Computed values

Calculations on tetragonal AgZnVO4 (I-4, no. 82) (ε_biax = +0.8% in the (100) plane) with PBEsol yield a computed direct gap E_g,dir of 2.159 eV.
With r2SCANh, we obtain for cubic ordered Cd0.25Zn0.75O (P-43m, no. 215) (using the MgZn3O4 cell parameters) a computed VBM–CBM gap of 1.67 eV. Experiment gives Cd0.25Zn0.75O (alloy, P63mc) a band gap of 2.46 eV (film, near-band-edge luminescence).
Calculations on tetragonal Ga2Te5 (I4/m, no. 87) (-1.2% uniaxial strain parallel to [001]) with HSE06 yield a computed direct gap E_g,dir of 1.727 eV. In the lab, Ga2Te5 (I4/m) shows a smallest direct gap of 1.36 eV (film, optical absorption corrected for scattering).
Calculations on Ag2HgGeTe4 (I-42m) with PBEsol yield a heat of formation of -0.06 eV/atom.
Calculations on cubic Pd3In (Pm-3m, no. 221) (ε_biax = +0.75% in the (111) plane) with r2SCAN+SOC yield an average volume per atom of 16.1 Å³/atom.
With SevenNet-l3i5 (machine-learned potential), we obtain for cubic Nb6RuAu (Pm-3, no. 200) (remark: without LO-TO splitting) a maximum zone-center phonon frequency (no LO-TO splitting) of 240 cm⁻¹.
With PBEsol, we obtain for SrCaBr2 (R-3m) a DOS near E_F (about ±0.2 eV) of 0.597 states/eV per atom, an average band velocity magnitude at E_F of 3.300 10⁵ m/s, an isotropic shear modulus μ (Hill approximation) of 5.21 GPa, a polycrystalline Young's modulus (Hill) of 13.91 GPa, a C11 of 20.62 GPa and a C12 of 7.73 GPa.
With r2SCAN+D4, we obtain for monoclinic BiSbTe3 (P2/m, no. 10) (1.5 GPa) a computed direct gap E_g,dir of 0.346 eV.
Calculations on rhombohedral Al4NAs2P (R3m, no. 160) with MS-B86bl yield a heat of formation of -0.47 eV/atom.
With HSE06, we obtain for LaPd2Ag3 (P6/mmm) a DOS near E_F (about ±0.2 eV) of 0.304 states/eV per atom.
With PET-MAD-S 1.6 (machine-learned potential), we obtain for FrLuO2 (P63/mmc) an average volume per atom of 18.8 Å³/atom.
With LAK, we obtain for rhombohedral FeF3 (R-3c) (remark: not the ground state) a computed VBM–CBM gap of 1.76 eV.